Computed values

We ran PBE on ordered Hf0.25Zr0.25Ti0.5O2 (C222, #21) and found that its cell parameter a is 5.537 Å, its unit cell dimension b is 10.21 Å, its c-axis length is 5.537 Å, its ρ is 5.238 g/cm3 and its average nearest-neighbor distance is 1.998 Å. When YAlGa2N4 (I-4) (+0.8% uniaxial strain along [001]) is calculated with PET-OMAD-S (machine-learned potential), the volume is 12.6 Å^3/atom. When Zn4As2Se (P-6m2, #187) is calculated with optB88-vdW, the near-Fermi-level density of states (DOS, window half-width ≈ 0.2 eV) is 0.086 states/eV per atom. We ran HSE06@PBE on ordered Ca3Si0.5Ge0.5O (Imm2, #44) and found that its calculated minimum vertical band gap is 0.808 eV. In the lab, Ca3Si0.5Ge0.5O (alloy, Pnma) shows a band gap of 0.84 eV (diffuse reflectance). When ZnTe (R3m) is calculated with PBE, the ρ is 5.432 g/cm3, the average nearest-neighbor distance is 2.674 Å, the cell parameter a is 4.371 Å, the c-axis length is 10.69 Å and the minimum pair distance r_min around Zn sites is 2.674 Å. Measurements on ZnTe (cubic, F-43m) find a density of 5.636 g/cm³ (single crystal, 298 K). We ran LDA on Co6TiSiGe5 (P6mm, #183) and found that its magnetization M is 0.00 Bohr magnetons per atom. When LaNiSi (I4_1md, #109) (-3% biaxial strain in the (001) plane) is calculated with PBEsol, the near-Fermi-level density of states (DOS, window half-width ≈ 0.2 eV) is 0.762 states/eV per atom. We ran PET-OMat-S (machine-learned potential) on B2NSb (P3m1, #156) and found that its ΔH_f is 0.77 eV/atom. When rutile MnF2 is calculated with PBE, the S-wave velocity of the polycrystalline material is 2.696 km s⁻¹ and the Debye characteristic temperature from elastic data is 379.2 K. Experiment gives it a transverse speed of sound of 2.804 km/s (rutile, 298 K, isotropic Hill average from single-crystal elastic constants, resonance) and a Debye temperature of 367 K (rutile type, derived from elastic constants). When AlPO4 (I-4, #82) (+1.2% uniaxial strain along [110]) is calculated with AM05, the conduction-band effective mass is 1.35 m_e. When CdSn2CuO4 (P4mm) (at 2 GPa) is calculated with rev-vdW-DF2 (remark: doubtful), the near-Fermi-level density of states (DOS, window half-width ≈ 0.2 eV) is 0.132 states/eV per atom. We ran PBE on a sheet of InTe and found that its conduction-band effective mass is 0.14 m_e. When LaScNiO4 (I4mm, #107) (at 2 GPa) is calculated with PBEsol, the near-Fermi-level density of states (DOS, window half-width ≈ 0.2 eV) is 0.258 states/eV per atom, the spin polarization P close to the Fermi level is -60.97 % and the largest single-site spin moment (m_max) is 0.298 Bohr magnetons. When La2MnSiO6 (P-1, #2) is calculated with PBE (remark: not the ground state; doubtful), the conduction-band effective mass is 2.14 m_e. When ordered SnGe0.5Si1.5N4 (Pm, #6) (-3% biaxial strain in the (001) plane) is calculated with PBE+D3, the calculated band gap is 1.96 eV. We ran PET-MAD-S 1.6 (machine-learned potential) on ordered Cd0.5Zn0.5O (P3m1, #156) (+3% biaxial strain in the (0001) plane) and found that its lowest ω_opt(Γ) (< 0 if imaginary) is 73.96 1/cm. We ran GW (G₀W₀@LDA) on Al3P2As (P3m1, #156) and found that its calculated band gap is 1.86 eV. We ran HSE06@PBE on spinel Mg2GeO4 (+2% biaxial strain in the (110) plane, other dimensions held) and found that its calculated minimum vertical band gap is 4.732 eV. Experimentally, Mg2GeO4 (spinel, Fd-3m) has an optical gap of 5.1 eV (film, spectroscopic ellipsometry). We ran PBEsol on CSi5 (P-6m2, #187) (+1% biaxial strain in the (0001) plane) and found that its volume is 16.8 Å^3/atom. When Ni4Bi3Sb (P-3m1, #164) (P-3m1 order with 50% unlike pairs) is calculated with MACE-MPA-0 (machine-learned potential), the ΔH_f is -0.09 eV/atom. When Fe2GaP (P21) (+1.5% biaxial strain in the (001) plane) is calculated with PBEsol, the near-Fermi-level density of states (DOS, window half-width ≈ 0.2 eV) is 0.790 states/eV per atom, the spin polarization P close to the Fermi level is -64.56 %, the largest single-site spin moment (m_max) is 1.095 Bohr magnetons, the strain energy per atom is 3.735 meV atom⁻¹ and the mean in-plane stress σ_∥ (positive = tensile) is 3.782 GPa. When FeCoPdNi (Pmmm, #47) (-1.5% biaxial strain in the (100) plane) is calculated with EAM (force field), the strain energy per atom is 2.563 meV atom⁻¹ and the mean in-plane stress σ_∥ (positive = tensile) is -2.326 GPa. When wurtzite ZnS is calculated with PBEsol, the harmonic mean of the directional hole effective masses is 0.439 m_e. When it is measured, the hole mass is 0.49 m_e (in the basal plane, top). We ran rev-vdW-DF2 on PtNi2 (I4/mmm, #139) (on the lattice of FeNi2) and found that its magnetization M is 0.47 Bohr magnetons per atom. We ran PBEsol on ordered Ta0.2Nb0.8N (R-3m, #166) (at 12 GPa) and found that its calculated band gap is 0.00 eV. We ran PET-OMAD-S (machine-learned potential) on ordered In0.8Ga0.2As0.4Sb0.6 (Cm, #8) and found that its volume is 30.7 Å^3/atom. When Nb13Mn8Al9 (R3m, #160) is calculated with PBE, the ΔH_f is -0.23 eV/atom. When AlScTa2O8 (P2, #3) (+1% uniaxial strain along [001]) is calculated with PBEsol, the harmonic mean of the directional hole effective masses is 1.944 m_e, the strain energy per atom is 0.787 meV atom⁻¹ and the uniaxial stress σ (positive in tension) is 2.569 GPa. We ran PET-MAD-S 1.6 (machine-learned potential) on PtSn4 (Ccce, #68) (-3.6% biaxial strain in the (001) plane) and found that its volume is 22.9 Å^3/atom. In experiments on unstrained PtSn4 (Ccce), the volume is 23.39 Å³/atom (diffraction). When cubic HfO2 (Fm-3m) is calculated with PW91 (remark: doubtful: it includes the strain energy of another functional's geometry), the ΔH_f is -3.45 eV/atom. Experiment gives HfO2 (P21/c) a formation enthalpy of -1145 kJ/mol (298 K, Barin thermochemical tables). We ran PBE on PdAuIn8 (C222) and found that its near-Fermi-level density of states (DOS, window half-width ≈ 0.2 eV) is 0.441 states/eV per atom. When Mg2CdZnO4 (P4/mmm) (at 3 GPa) is calculated with PBEsol, the relative volume change is -1.764 %.